{"compound": "ReCoGe2", "space_group": "P21, no. 4", "system": "fixed ReCoSi2 cell", "method": "PBEsol", "calculated electronic band gap [eV]": 0.00}
{"compound": "ordered Ba0.5Ca0.5CdO2", "space_group": "P4/mmm, no. 123", "method": "PBEsol", "calculated electronic band gap [eV]": 0.00}
{"compound": "InTe (indium monotelluride)", "space_group": "P63/mmc, no. 194", "system": "under biaxial strain of -3.6% in the (0001) plane", "experiment": "InTe (P63/mmc): band gap 2.1 eV (film, 1 layer, scanning tunnelling spectroscopy)", "method": "r²SCAN+D3(BJ)", "calculated electronic band gap [eV]": 0.96}
{"compound": "fluorite-type stannic oxide", "experiment": "SnO2 (P42/mnm): band gap 3.6 eV (300 K, optical)", "method": "PBEsol", "remark": "doubtful: the gap is so narrow that the bands may be crossed or inverted", "calculated electronic band gap [eV]": 0.07}
{"compound": "ordered Cd0.2Zn0.8Se0.2Te0.8", "space_group": "R-3m, no. 166", "method": "LDA", "calculated electronic band gap [eV]": 0.00}
{"compound": "Co2Si (dicobalt silicide)", "space_group": "I4/mmm, no. 139", "system": "fixed Pt2Si cell", "experiment": "unstrained Co2Si (Pnma): band gap 0 eV (metallic, no gap)", "method": "RPBE", "calculated electronic band gap [eV]": 0.00}
{"compound": "Ba3SrNb2O9", "space_group": "P-3m1, no. 164", "system": "ε_[0001] = +2%, uniaxial", "method": "HSE06@PBE", "calculated electronic band gap [eV]": 4.93}
{"compound": "ordered GaTe0.5Se0.25S0.25", "space_group": "P3m1, no. 156", "method": "LAK", "calculated electronic band gap [eV]": 1.02}
{"compound": "KMgYN2", "space_group": "P-4m2", "method": "PBEsol", "calculated electronic band gap [eV]": 1.09}
{"compound": "TaSi3C2Ge2", "space_group": "P3m1", "method": "GFN1-xTB (tight binding)", "calculated electronic band gap [eV]": 0.00}
{"compound": "Ta5Ti2Ru7", "space_group": "P4/mmm", "system": "+1.5% biaxial strain in the (001) plane", "method": "PBEsol", "calculated electronic band gap [eV]": 0.00}
{"compound": "ordered HfS0.5Se0.5Te", "space_group": "P3m1, no. 156", "system": "P3m1 ordered phase, 40% dissimilar pairs", "method": "optB88-vdW", "calculated electronic band gap [eV]": 0.00}
{"compound": "B2 NiAl", "space_group": "Pm-3m", "system": "at 8 GPa", "experiment": "NiAl (CsCl structure, Pm-3m) at ambient pressure: band gap 0 eV (metallic, no gap)", "method": "rSCAN", "calculated electronic band gap [eV]": 0.00}
{"compound": "AgGaOSe", "space_group": "R3m, no. 160", "method": "LDA", "calculated electronic band gap [eV]": 0.00}
{"compound": "GeBi2Sb2Se7", "space_group": "P3m1, no. 156", "method": "rVV10", "remark": "doubtful: the gap is so narrow that the bands may be crossed or inverted", "calculated electronic band gap [eV]": 0.10}
{"compound": "Ge3Hf3N8", "space_group": "P-6, no. 174", "system": "under biaxial strain of -1% in the (0001) plane", "method": "HSE06", "calculated electronic band gap [eV]": 2.83}